[HSE] I4SeTl2 (I4/mmm), (101) facet, 17.6 Å thick film: calculated minimum direct band gap = 2.194 eV
[HSE] Cl2KTl (R3m), (11-20) facet, 10.8 Å thick film: calculated minimum direct band gap = 4.763 eV
[HSE] CdSnGe2O6 (C2/c), (001) surface, 5.3 Å film: calculated minimum direct band gap = 3.402 eV
[HISS] hafnium oxide (Pca21): calculated minimum direct band gap = 7.267 eV; vs measured: HfO2 (monoclinic, P21/c): smallest direct gap = 5.61 eV (powder, 300 K, diffuse reflectance)
[HISS] NbO4Rh (P2/c), (001) facet, 10.2 Å thick film: calculated minimum direct band gap = 3.248 eV
[sX-LDA] CuAsO2 (P-1), sheet, 1 layer: calculated minimum direct band gap = 3.397 eV
[HSE] ordered Sn0.4Ge0.6Se0.2Te0.8 (Imm2), (100) facet, 8.4 Å thick film (remark: doubtful): calculated minimum direct band gap = 0.741 eV
[HSE] GaF3 (R-3c): calculated minimum direct band gap = 7.510 eV; vs measured: band gap = 9.8 eV
[HSE] Mg2Cd3Te5 (C2), (100) surface, 5.1 Å film: calculated minimum direct band gap = 2.363 eV; vs measured: Cd0.6Mg0.4Te (alloy, F-43m): band gap = 2.35 eV (film, 5 K)
[r²SCAN] O5Si2Zn (Cmcm), (001) facet, 9.7 Å thick film: calculated minimum direct band gap = 3.840 eV
[r²SCAN+SOC] Se2TeZn3 (I-4m2), (100) facet, 6.1 Å thick film: calculated minimum direct band gap = 1.988 eV
[HISS] Ga3Al2NP4 (Cm), (010) surface, 3.7 Å film: calculated minimum direct band gap = 3.417 eV
[LDA] S4SnZr (Imma), (110) facet, 5.1 Å thick film: calculated minimum direct band gap = 1.198 eV
[TASK] AgFRaS (P4/nmm): calculated minimum direct band gap = 2.490 eV
[TASK] MgPb3SnS5 (R3m), (11-20) surface, 6.1 Å film: calculated minimum direct band gap = 1.267 eV
[LDA] post-perovskite calcium stannate, (110) facet, 6.0 Å thick film: calculated minimum direct band gap = 1.749 eV
[GGA-PBEsol] Ag2SiSe3 (P21/c), (010) surface, 6.9 Å film: calculated minimum direct band gap = 1.469 eV
[HSEsol] AuKSe (Cmcm), (010) facet, 4.1 Å thick film: calculated minimum direct band gap = 2.771 eV
[N12-SX] SnAt2 (P63mc), sheet, 2 layers: calculated minimum direct band gap = 2.046 eV, orientationally averaged effective hole mass (harmonic average) = 1.016 mₑ
[GGA-PBEsol] BaSSe2 (P-421m), (100) facet, 14.1 Å thick film: calculated minimum direct band gap = 1.050 eV
[HSE06+D3(BJ)] AcSbOSe2 (P4/nmm), sheet, 1 layer: calculated minimum direct band gap = 0.398 eV
[HSE] KLiO (Cmce), (001) facet, 6.4 Å thick film: calculated minimum direct band gap = 2.980 eV
[HSEsol] CsAsH (C2/m), (010) surface, 11.3 Å film: calculated minimum direct band gap = 0.950 eV
[SCAN+rVV10] Bi2CaO6 (P-31m), (11-20) facet, 8.3 Å thick film: calculated minimum direct band gap = 1.190 eV